Simulation summary

CuTe2Ti6 [P-62m] by HSE06 → calculated bandgap 0.00 eV
NbNiPt [C2/c], (001) biaxial strain, ε = +4.5% by HSEsol → calculated bandgap 0.00 eV
Mg3N4SnSr [Cm], (001) biaxial strain, ε = +0.75% by DD-r²SCANH → calculated bandgap 2.62 eV
AuPSr2 [Fm-3m] by HSE06 → calculated bandgap 0.92 eV
CsRbLiSb [P21/m] by PBEsol → calculated bandgap 0.93 eV
CdMgS2 [Pmn21], +2.4% uniaxial strain along [001], other dimensions held by HSE06 → calculated bandgap 2.90 eV
HfTa5Ti2 [I4/mmm] by TM → calculated bandgap 0.00 eV
Ca2Os2Ge2C [C2/m] by HSE06 → calculated bandgap 0.00 eV
HgSeSnTe [P3m1] by HISS → calculated bandgap 0.00 eV
Cs3O2S2Ta [Imm2], constrained to the Cs3VO2S2 lattice by PBE0-1/3 → calculated bandgap 5.53 eV
Ge2LaRu2 [I4/mmm] by PBEsol+DMFT → calculated bandgap 0.00 eV
GaIn3Te6 [R3] by HSE06 → calculated bandgap 0.00 eV
AlRu3Ti2 [P4/mmm] by HSE12s+SOC → calculated bandgap 0.00 eV
TaNb2As5 [Cmc21] by HSE06 → calculated bandgap 0.00 eV
B4NiTi [Cmmm] by HISS → calculated bandgap 0.00 eV
TaTe4 [P4/mcc], +0.8% uniaxial strain along [001] by PBEsol → calculated bandgap 0.00 eV; vs observed: unstrained TaTe4 (P4/mcc): band gap 0 eV (metallic, no gap)